r2SCAN+rVV10 run on Ge12 Si1 Sn3 (R3m) finished: heat of formation = 0.06 eV per atom
GGA-PBEsol run on O3-NaRhO₂ (R3̄m) finished: calculated band gap Eg = 1.19 eV [experimental value: band gap 1.8 eV (298 K, UV-vis diffuse reflectance)]